crystal; symmetry; case; experiment; theory; remark; result
PdPtB; #31; 1 + 1 superlattice; -; DFT-PBEsol; -; "density of states within about 0.4 eV of the Fermi level 0.272 states/eV per atom; shear modulus (Hill average) 47.42 GPa; Young's modulus (Hill average) 132.7 GPa; highest zone-centre vibration of the computed cell 609.3 cm⁻¹; Poisson's ratio (Hill average) 0.400; longitudinal speed of sound in a polycrystal 4.561 km/s"
nickel; #225; -; ordered moment 0.62 μB (for Ni, neutron scattering); TM; -; "density of states within about 0.4 eV of the Fermi level 1.309 states/eV per atom; spin polarisation near the Fermi level -72.97 %; largest spin moment on one atom 0.689 μB"
Ta5Nb5Mn2; Pmma; 2 + 2 superlattice; -; AM05; -; density of states within about 0.4 eV of the Fermi level 1.020 states/eV per atom
Pt₆AgAu; #123; 1 + 1 superlattice; -; DFT-HSE06; -; density of states within about 0.4 eV of the Fermi level 0.630 states/eV per atom
ordered NdCd₀.₅Hg₀.₅; #123; 1 + 1 superlattice; -; MVS; -; "density of states within about 0.4 eV of the Fermi level 2.684 states/eV per atom; spin polarisation near the Fermi level 77.67 %; largest spin moment on one atom 3.462 μB"
tantalum arsenide; #62; -; -; rSCAN; -; density of states within about 0.4 eV of the Fermi level 0.365 states/eV per atom
Co₂NiCuAl₂In₂; #25; 1 + 1 superlattice; -; DFT (LDA); -; "density of states within about 0.4 eV of the Fermi level 0.531 states/eV per atom; largest spin moment on one atom 0.017 μB"
PdCd4Au2; P-4m2; -; -; TASK; -; density of states within about 0.4 eV of the Fermi level 0.294 states/eV per atom
TiAg; #51; -; -; AM05; -; "density of states within about 0.4 eV of the Fermi level 1.234 states/eV per atom; spin polarisation near the Fermi level 0.55 %"
Zr₂NbVC₂N₂; #10; 2 + 2 superlattice; -; DFT-HSE06; -; density of states within about 0.4 eV of the Fermi level 0.268 states/eV per atom
Mo₄Rh₂CoNi; #25; 1 + 1 superlattice; -; OFR2; doubtful: the average over energy may be far from the value at the Fermi level itself, and can even change the other way; density of states within about 0.4 eV of the Fermi level 0.801 states/eV per atom
CaAu2Sn2; C2/m; -; -; DFT-HSE06; -; density of states within about 0.4 eV of the Fermi level 0.306 states/eV per atom
LaAuCuGaSn; P4/nmm; 1 + 1 superlattice; -; WC; -; density of states within about 0.4 eV of the Fermi level 0.489 states/eV per atom
UBiTe; P4/nmm; -; -; DFT-r2SCAN; -; "density of states within about 0.4 eV of the Fermi level 0.928 states/eV per atom; spin polarisation near the Fermi level 83.37 %; largest spin moment on one atom 2.722 μB"
VCo₃; #221; -; -; DFT (LDA); -; density of states within about 0.4 eV of the Fermi level 1.034 states/eV per atom
ordered Ba₀.₅Sr₀.₅Zn₂Bi₂; #59; 2 + 2 superlattice; -; DFT-PBEsol; doubtful: the k-mesh, or the interpolation on it, may be too coarse; density of states within about 0.4 eV of the Fermi level 0.302 states/eV per atom
La2VWN4; P4/mmm; 1 + 1 superlattice; -; r²SCAN+rVV10; -; density of states within about 0.4 eV of the Fermi level 0.344 states/eV per atom
ZrTaV2GeSi; Pm; 2 + 2 superlattice; -; DFT-PBEsol; -; density of states within about 0.4 eV of the Fermi level 0.499 states/eV per atom
cubic tantalum carbide; -; -; -; r²SCAN+rVV10; -; density of states within about 0.4 eV of the Fermi level 0.299 states/eV per atom
Ta₂Pd₅Ir₅; #10; 1 + 1 superlattice; -; DFT-r2SCAN; -; density of states within about 0.4 eV of the Fermi level 0.775 states/eV per atom
ordered TaSi₀.₅Ge₁.₅; #38; -; -; SCAN; -; density of states within about 0.4 eV of the Fermi level 0.272 states/eV per atom
Al₂PBi; #166; -; -; rMS-RPBEl; -; density of states within about 0.4 eV of the Fermi level 0.377 states/eV per atom
Cr2Co2SiGe; P-6m2; 3 + 3 superlattice; -; LAK; -; "density of states within about 0.4 eV of the Fermi level 0.522 states/eV per atom; spin polarisation near the Fermi level 12.68 %; largest spin moment on one atom 2.776 μB"
LaNb₂Si₂C; #123; -; -; DFT-HSE06; -; density of states within about 0.4 eV of the Fermi level 0.412 states/eV per atom
tin antimonide; #51; 3 + 3 superlattice; -; rSCAN; doubtful; density of states within about 0.4 eV of the Fermi level 0.443 states/eV per atom
AgAuCu₂Co₂Sn₂; #47; 1 + 1 superlattice; -; DFT-PBEsol; -; "density of states within about 0.4 eV of the Fermi level 0.661 states/eV per atom; shear modulus (Hill average) 50.57 GPa; Young's modulus (Hill average) 136.8 GPa; Poisson's ratio (Hill average) 0.353; longitudinal speed of sound in a polycrystal 4.446 km/s; transverse speed of sound in a polycrystal 2.120 km/s"
Au2NiGa; I4/mmm; -; -; HSE03; -; density of states within about 0.4 eV of the Fermi level 0.358 states/eV per atom
Y₃ZrRh₄; #123; -; -; MS2; -; density of states within about 0.4 eV of the Fermi level 0.559 states/eV per atom
β1-trinickel silicide; -; -; -; LAK; -; density of states within about 0.4 eV of the Fermi level 0.643 states/eV per atom
Ti₂Cu₃; #129; -; -; DFT-r2SCAN; -; "density of states within about 0.4 eV of the Fermi level 0.427 states/eV per atom; spin polarisation near the Fermi level 5.62 %; largest spin moment on one atom 0.347 μB"
ZrTa₃Al₂; #42; -; -; LAK; -; density of states within about 0.4 eV of the Fermi level 0.475 states/eV per atom
Ta₄ReWMnCr; #6; 2 + 2 superlattice; -; DFT-r2SCAN; -; density of states within about 0.4 eV of the Fermi level 0.570 states/eV per atom